Compound, Symmetry, System, Method, Remark, Result, experiment
NbBiSr₂O₆, I4/m, -, DFT (LDA), doubtful: it includes the strain energy of another functional's geometry, formation enthalpy -2.9 eV per atom, -
TiO2, P3221, "+1.6% biaxial strain in the (0001) plane, other dimensions held", PW91, without LO-TO splitting, highest-frequency Γ mode without LO–TO splitting 934 cm^-1, "unstrained TiO2 (rutile, P42/mnm): highest zone-centre phonon = 826 cm⁻¹ (single crystal, B2g mode)"
zirconium digermanide (ZrGe₂), Cmcm, +3.6% uniaxial strain parallel to [100], DFT-PBEsol, -, volume 18 Å³/atom, unstrained ZrGe2 (Cmcm): volume = 17.78 Å³/atom (diffraction)
NbTaLi₂O₆, R-3, "biaxial ε∥ = -1.5%, (0001) plane", MACE-MPA-0 (machine-learned potential), -, volume 11 Å³/atom, -